At the HSE06@PBE level, ordered Si0.5Ge0.5 (Ama2, no. 40) (+1% uniaxial strain along [010]) shows a theoretical lowest direct band-gap energy E_dir of 1.025 eV.

As measured, unstrained Y3GaO6 (Cmc21) has a band gap of 5.49 eV (powder, UV-visible absorption). At the PBE0@PBE level, Y3GaO6 (Cmc2_1, no. 36) (+0.5% uniaxial strain along [001]) shows a theoretical lowest direct band-gap energy E_dir of 6.410 eV.

At the PBE+D3(BJ) level, Cd5Hg2SeTe6 (Imm2, no. 44) (+3% biaxial strain in the (001) plane) (remark: doubtful: the gap is so narrow that the bands may be crossed or inverted) shows a theoretical lowest direct band-gap energy E_dir of 0.044 eV.

At the WC level, NaAlO2 (Fd-3m) shows a theoretical lowest direct band-gap energy E_dir of 1.489 eV.

According to r2SCAN meta-GGA, CdZn3SSe3 (R3m, no. 160) (+1% uniaxial strain along [1-100]) has a theoretical lowest direct band-gap energy E_dir of 1.646 eV.

According to HSE06@PBE, PbSiCl6 (P312, no. 149) (+2.25% shear strain between [11-20] and [0001]) has a theoretical lowest direct band-gap energy E_dir of 4.755 eV.

According to DFT-LDA, Ti2N2S (Cmc2_1, no. 36) (at 4 GPa) has a theoretical lowest direct band-gap energy E_dir of 1.661 eV.

At the HSE06 hybrid DFT level, Sc2InAlN4 (Pmmm, no. 47) (at 10 GPa) shows a theoretical lowest direct band-gap energy E_dir of 1.962 eV.

According to HSE06@PBE, LuOCl (P4/nmm) (on the lattice of LaOCl) has a theoretical lowest direct band-gap energy E_dir of 5.946 eV.

According to DFT-LDA, TiSiN2O (Cm, no. 8) has a theoretical lowest direct band-gap energy E_dir of 1.944 eV.

According to DFT (PBEsol), HfGeO4 (hafnium germanate) (Pmmn, no. 59) (on the lattice of HfZrO4) has a theoretical lowest direct band-gap energy E_dir of 0.402 eV.

At the B3LYP level, B20 CoSi (P213) (+0.8% biaxial strain in the (111) plane) shows a theoretical lowest direct band-gap energy E_dir of 0.602 eV.

At the DFT (PBE) level, Sc2GaAlO6 (Cm, no. 8) (-1% uniaxial strain along [010]) shows a theoretical lowest direct band-gap energy E_dir of 2.866 eV.

At the DFT (PBEsol) level, NiCO3 (nickel carbonate) (R-3c, no. 167) (+0.5% biaxial strain in the (0001) plane) shows a theoretical lowest direct band-gap energy E_dir of 1.489 eV.

According to DFT (PBEsol), ordered Mg0.5Zn0.5Se (P3m1, no. 156) (-1.6% biaxial strain in the (0001) plane) has a theoretical lowest direct band-gap energy E_dir of 1.609 eV.

At the PW91 level, HgAs2O6 (P-31m, no. 162) (+2.25% biaxial strain in the (0001) plane) shows a theoretical lowest direct band-gap energy E_dir of 1.188 eV.

According to rev-vdW-DF2, 3R-MoSSe (R3m) (-1% uniaxial strain along [11-20]) has a theoretical lowest direct band-gap energy E_dir of 1.620 eV.

According to DFT (PBEsol), Rb2CaHfSe4 (C2/m) (+3.6% uniaxial strain along [100], other dimensions held) has a theoretical lowest direct band-gap energy E_dir of 0.928 eV.

At the GW (G₀W₀@PBE) level, HfSiO4 (hafnium silicate) (Cmmm, no. 65) shows a theoretical lowest direct band-gap energy E_dir of 3.768 eV.

At the DFT (PBEsol) level, YLuAlN3 (Imm2) (at 4 GPa) shows a theoretical lowest direct band-gap energy E_dir of 1.087 eV.

According to HSE06@PBE, zinc metagermanate ilmenite (at 4.5 GPa) has a theoretical lowest direct band-gap energy E_dir of 4.696 eV.

At the PBE0@PBE level, KAsO2 (potassium arsenite) (Pbcm, no. 57) (-2% biaxial strain in the (100) plane) shows a theoretical lowest direct band-gap energy E_dir of 5.763 eV.

When unstrained H2O (ice, P63/mmc) is measured, the optical gap is 7.4 eV (ultraviolet absorption edge). At the r2SCAN+D3(BJ) level, H2O (P42nm) (+3.6% uniaxial strain along [001]) shows a theoretical lowest direct band-gap energy E_dir of 6.382 eV.

At the DFT-LDA level, ordered MoS1.5Se0.5 (P2_1/m, no. 11) (+1.2% biaxial strain in the (001) plane) shows a theoretical lowest direct band-gap energy E_dir of 1.252 eV.